LiKAl2S4 (space group I-4) was studied in r2SCAN, where its energy of formation equals -1.4 eV per atom.
Within r2SCAN, CsNaLiTaS4 (space group I-4) (at 4 GPa) is found to have a static permittivity of 7.
Within r2SCAN, kesterite-type Cu2ZnSnS4 (+3.6% biaxial (001) strain at constant perpendicular cell length) (remark: without LO-TO splitting) is found to have a top optical phonon of 311 cm⁻¹. When unstrained Cu2ZnSnS4 (I-4) is measured, the highest zone-centre phonon is 352 cm⁻¹ (single crystal, polarised Raman scattering).
Within vdW-DF-C09, BaTiP2 (space group R-3m, #166) is found to have an energy of formation of -1.1 eV per atom.
Ba2CuNiO4 (space group C2/m, #12) (biaxially strained by -2% in the (001) plane) was studied in HSE06, where its lattice constant a equals 8.986 Å, its lattice constant b equals 5.713 Å, its lattice constant c equals 4.847 Å, its density equals 6.151 g/cm³, its mean distance to the nearest neighbour equals 2.075 Å and its shortest distance from Cu to its first shell of neighbours equals 1.947 Å.
Zr3RuAl3Sn2 (space group P-62m, #189) was studied in MACE-MPA-0 (machine-learned potential), where its lowest optical phonon at the zone centre (negative if imaginary) equals 91.71 cm⁻¹.
Within GW (G₀W₀@PBEsol), Y3GaAl2N6 (space group P3m1) is found to have a calculated smallest direct gap of 3.182 eV.
ZnMnP (space group P4/nmm, #129) was studied in MACE-MPA-0 (machine-learned potential), where its shear modulus (Hill average) equals 48.43 GPa, its Young's modulus (Hill average) equals 129.8 GPa, its elastic constant C11 equals 191.9 GPa, its elastic constant C12 equals 89.35 GPa, its elastic constant C13 equals 101.9 GPa and its elastic constant C33 equals 262.3 GPa.